First-principles data

## Cu2AuAl [Fm-3m], at 7.5 GPa
PBEsol results
remark: without LO-TO splitting
highest-frequency Γ mode without LO–TO splitting: 266 cm^-1

## B2 CoAl, at 20 GPa
r²SCAN results
remark: without LO-TO splitting
highest-frequency Γ mode without LO–TO splitting: 402 cm^-1

## chalcopyrite AgAlSe2
PET-MAD-S 1.6 (machine-learned potential) results
remark: without LO-TO splitting
highest-frequency Γ mode without LO–TO splitting: 354 cm^-1

## low quartz (SiO2), at 6 GPa
PBEsol results
remark: without LO-TO splitting
highest-frequency Γ mode without LO–TO splitting: 1123 cm^-1
experimental value: SiO2 (P3221) at ambient pressure: highest zone-centre phonon = 1157 cm⁻¹ (1.5 K, infrared reflectivity fit)

## vacancy-ordered double perovskite Cs2SnCl6 [Fm-3m]
PBEsol results
remark: without LO-TO splitting
highest-frequency Γ mode without LO–TO splitting: 282 cm^-1
experimental value: highest zone-centre phonon = 308 cm⁻¹ (vacancy-ordered double perovskite, powder, Raman spectroscopy)

## GaAs, +3% uniaxial strain along [110], other dimensions held
bond-order (force field) results
remark: without LO-TO splitting
highest-frequency Γ mode without LO–TO splitting: 295 cm^-1
experimental value: unstrained GaAs (F-43m): highest zone-centre phonon = 267.5 cm⁻¹ (zone-centre TO phonon)

## B2 CoFe [Pm-3m]
PBE results
remark: without LO-TO splitting
highest-frequency Γ mode without LO–TO splitting: 239 cm^-1

## AlScO3 [Pm-3m]
MACE-MPA-0 (machine-learned potential) results
remark: without LO-TO splitting
highest-frequency Γ mode without LO–TO splitting: 845 cm^-1

## rhombohedral Sb2Te3 [No. 166], +1.5% uniaxial strain along [11-20]
PBE+D3(BJ) results
remark: without LO-TO splitting
highest-frequency Γ mode without LO–TO splitting: 166 cm^-1
experimental value: unstrained Sb2Te3 (rhombohedral, R-3m): highest zone-centre phonon = 165 cm⁻¹ (Raman spectroscopy)

## NiAs-type MnSe [P63/mmc]
PBE results
remark: without LO-TO splitting
highest-frequency Γ mode without LO–TO splitting: 192 cm^-1

## orthorhombic VWO5 [No. 31]
SevenNet-l3i5 (machine-learned potential) results
remark: without LO-TO splitting
highest-frequency Γ mode without LO–TO splitting: 843 cm^-1

## sulvanite Cu3VS4 [No. 215]
PBE results
remark: without LO-TO splitting
highest-frequency Γ mode without LO–TO splitting: 436 cm^-1